First-principles data

LDA predicts that Cu2TlSe2O10 [C2/m] has a V/N of 13.3 A^3/atom.

GFN1-xTB (tight binding) predicts that silicon carbide (SiC) [Pmm2, #25] (+1.5% biaxial strain in the (100) plane) has a V/N of 11.5 A^3/atom. In the lab, unstrained SiC (R3m) shows a volume of 10.35 Å³/atom (diffraction).

PET-OMat-S+D3(BJ) (machine-learned potential) predicts that In3P2As [Pmm2] (-2% biaxial strain in the (001) plane) has a V/N of 26.1 A^3/atom.

r²SCAN+rVV10 gives wurtzite InSb [P63mc] (-1.5% biaxial strain in the (0001) plane) a V/N of 34.0 A^3/atom. Experimentally, unstrained InSb (F-43m) has a volume of 33.98 Å³/atom (diffraction).

GGA-PBE gives TiWC [P3m1, #156] a V/N of 12.6 A^3/atom.

GGA-PBE gives CdHgSeTe [R3m] (at 3 GPa) a V/N of 31.1 A^3/atom.

r²SCAN predicts that PtNi₃Si₈ [Cmmm, #65] has a V/N of 13.8 A^3/atom.

LDA predicts that Pb8SnSiGe2 [I4/mmm] has a V/N of 29.4 A^3/atom.

GGA-PBEsol gives MgPbO3 [R3c] a V/N of 12.1 A^3/atom.

GGA-PBEsol gives MnFe₂Co₄Ni₅ [Pmmm, #47] (at 12 GPa) a V/N of 10.0 A^3/atom.

GGA-PBE gives BaCrSb₂ [I4/mmm, #139] (at 6 GPa) a V/N of 26.9 A^3/atom.

r²SCAN gives YAl₅N₆ [P3̄m1, #164] a V/N of 9.2 A^3/atom.

SevenNet-l3i5 (machine-learned potential) predicts that InNi₃ [I4/mmm, #139] has a V/N of 13.0 A^3/atom.

GGA-PBE gives CaCdSn₂ [P4/mmm, #123] (-1.2% biaxial strain in the (001) plane) a V/N of 25.9 A^3/atom.

PBE+D3(BJ) gives Si₂CGe [P4̄m2, #115] (-1% biaxial strain in the (001) plane) a V/N of 14.7 A^3/atom.

GFN1-xTB (tight binding) gives InGa₃P₃Sb [Pmm2, #25] a V/N of 24.3 A^3/atom.

SevenNet-0 (machine-learned potential) gives CaGeS2 [R-3m] a V/N of 21.8 A^3/atom.

SevenNet-0 (machine-learned potential) gives K₅AuCO [R3m, #160] a V/N of 36.1 A^3/atom.

PET-MAD-S 1.6 (machine-learned potential) predicts that KRbCd₂O₃ [R3̄m, #166] (at 3 GPa) has a V/N of 22.6 A^3/atom.

PET-OMat-S (machine-learned potential) gives Ta3Mn3Sb2 [Pmm2] (-2.4% biaxial strain in the (010) plane) a V/N of 16.3 A^3/atom.

MACE-MPA-0 (machine-learned potential) predicts that PZT 50/50 (Pb₂ZrTiO₆) [Pmm2, #25] (+1% biaxial strain in the (001) plane) has a V/N of 14.6 A^3/atom.

MACE-MPA-0 (machine-learned potential) predicts that LuInGa₂O₆ [Cm, #8] has a V/N of 12.9 A^3/atom.

GGA-PBEsol gives SrAl₂Si₂ [P3̄m1, #164] a V/N of 22.2 A^3/atom.

EAM (force field) predicts that antifluorite magnesium plumbide (+1.5% uniaxial strain along [001]) has a V/N of 30.6 A^3/atom. In experiments on unstrained Mg2Pb (Fm-3m), the volume is 26.62 Å³/atom (diffraction).

PET-MAD-S 1.6 (machine-learned potential) gives Ta₅NbC₆ [Pmmm, #47] (-0.75% biaxial strain in the (001) plane) a V/N of 11.0 A^3/atom.

MACE-MPA-0 (machine-learned potential) predicts that AgAlC₂O₆ [R3̄, #148] has a V/N of 10.8 A^3/atom.

PET-MAD-S 1.6 (machine-learned potential) gives Mo6SnS8 [R-3] (+0.8% uniaxial strain along [0001]) a V/N of 19.0 A^3/atom. In the lab, unstrained Mo6SnS8 (R-3) shows a volume of 18.39 Å³/atom (diffraction).

CHGNet 0.3.0 (machine-learned potential) predicts that B2 AlRu [Pm3̄m, #221] has a V/N of 13.5 A^3/atom. Experimentally, it has a volume of 13.39 Å³/atom (diffraction).

r²SCAN gives FeScO3 [R32] a V/N of 10.9 A^3/atom.

GGA-PBE gives LiC [Immm, #71] a V/N of 11.9 A^3/atom. Experimentally, it has a volume of 11.99 Å³/atom (diffraction).

PBE+U gives Sr3Fe2VO8 [P1] a V/N of 13.3 A^3/atom.

PET-OMat-S (machine-learned potential) predicts that Cu₂AuSn [F4̄3m, #216] has a V/N of 16.5 A^3/atom.